Calculated properties

1. AsTeS (space group No. 14): r²SCAN+D4 average volume per atom 27.8 Å3/atom
2. cesium rubidium potassium bromide CsRb$_2$K$_2$Br$_5$ (space group No. 12): r²SCAN+rVV10 average volume per atom 43.8 Å3/atom
3. LiMn(CO$_3$)$_2$ (space group No. 2): r²SCAN+U average volume per atom 9.3 Å3/atom
4. hafnium titanium oxide Hf$_3$TiO$_8$ (space group No. 42): r²SCANh average volume per atom 10.8 Å3/atom
5. Zr-Co compound Zr$_2$Co$_{17}$ (space group No. 166): r2SCAN average volume per atom 12.1 Å3/atom
6. cesium lithium telluride CsLi$_3$Te$_2$ (space group No. 12): r2SCAN average volume per atom 30.6 Å3/atom
7. lead tantalum sulfide PbTa$_2$S$_3$ (space group No. 164): r²SCAN+rVV10 average volume per atom 19.5 Å3/atom
8. lithium magnesium indium selenide LiMg$_2$InSe$_4$ (space group No. 31): r²SCAN+rVV10 average volume per atom 26.0 Å3/atom
9. Pb2Lu2O5 (space group P21/m): HSE06 average volume per atom 15.9 Å3/atom
10. rubidium manganese iron sulfide RbMnFeS$_3$ (space group No. 20): r2SCAN average volume per atom 23.2 Å3/atom
11. CsAlGeSi$_4$ (space group No. 119): r2SCAN average volume per atom 24.0 Å3/atom
12. nickel iron chromium oxide NiFeCrO$_4$ (space group No. 74): r²SCAN+U average volume per atom 10.2 Å3/atom
13. HgPtF6 (mercury platinum fluoride) (space group R-3): r2SCAN average volume per atom 12.6 Å3/atom
14. barium rhenium nitride BaReN$_2$ (space group No. 122): r2SCAN average volume per atom 16.8 Å3/atom
15. V-Ni compound VNi$_3$ (space group No. 194): r2SCAN average volume per atom 10.9 Å3/atom; vs experimental value: VNi3 (I4/mmm): volume 11.31 Å³/atom (diffraction)
16. uranium rhodium boride URhB$_4$ (space group No. 65): r2SCAN average volume per atom 10.3 Å3/atom
17. Cr3Ni (space group P4/mmm): r2SCAN average volume per atom 12.6 Å3/atom
18. magnesium gallium sulfide Mg$_2$Ga$_2$S$_5$ (space group No. 164): vdW-DF3-opt2 average volume per atom 20.1 Å3/atom
19. BrCl (space group No. 12): r²SCAN+rVV10 average volume per atom 32.9 Å3/atom
20. rubidium hafnium sulfide Rb$_2$HfS$_3$ (space group No. 36): PBE average volume per atom 38.3 Å3/atom
21. CdCrO$_3$(SO$_4$) (space group No. 4): r2SCAN average volume per atom 16.4 Å3/atom
22. LiNbI2Br4 (space group C2/m): HSEsol average volume per atom 33.2 Å3/atom
23. La-Y-Co-Ni compound LaYCo$_6$Ni$_4$ (space group No. 191): r2SCAN average volume per atom 14.0 Å3/atom
24. Mn3Sb2 (space group P42/mcm): r²SCAN+rVV10 average volume per atom 24.4 Å3/atom
25. YB$_3$C$_3$ (space group No. 223), ISPIN = 1: PBE average volume per atom 7.9 Å3/atom
26. strontium europium ruthenium phosphide SrEuRu$_4$P$_4$ (space group No. 123): r2SCAN average volume per atom 17.9 Å3/atom
27. SrAl2O4 (space group R-3): r2SCAN average volume per atom 14.4 Å3/atom; vs experimental value: SrAl2O4 (P21): volume 13.71 Å³/atom (diffraction)
28. lithium copper nitride Li$_2$CuN (space group No. 191): HSE06 average volume per atom 10.8 Å3/atom
29. MgMnAl2O6 (space group R3): r²SCAN+U average volume per atom 9.0 Å3/atom
30. CsDyZnSe3 (cesium dysprosium zinc selenide) (space group Cmcm): r2SCAN average volume per atom 30.5 Å3/atom; vs experimental value: volume 29.59 Å³/atom (153 K, diffraction)
31. cadmium nickel tungsten oxide Cd$_2$NiWO$_6$ (space group No. 148): r²SCAN+U average volume per atom 11.5 Å3/atom
32. LiMg2AgC6 (space group Cm): r2SCAN average volume per atom 15.5 Å3/atom